Calculated properties

formula	symmetry	case	functional	V/N [Å³/atom]	observed
trigonal TaZr2Si3C6	P3m1	-	PET-MAD-S 1.6 (machine-learned potential)	12.9	-
trigonal CuIn intermetallic	P-3m1	-	GGA-PBE	19.3	-
Nb2W2Se5Te3	P3m1	-0.5% biaxial strain in the (0001) plane	rev-vdW-DF2	22.8	-
monoclinic lanthanum scandium tantalum selenide LaScTa2Se8	Cm	-	GGA-PBEsol	26.9	-
tetragonal CsKH2F4	I422	(001) in-plane biaxial strain of +2.4%	PET-OMat-S+D3(BJ) (machine-learned potential)	17.1	-
wurtzite CuCl	-	-	PBE+D4	19.2	volume 21.25 Å³/atom (diffraction)
hexagonal gallium vanadium nitride Ga3V3N8	P-6	-	GGA-PBEsol	12.8	-
GaInO3 II	-	-	GGA-PBEsol	11.6	volume 11.42 Å³/atom (diffraction)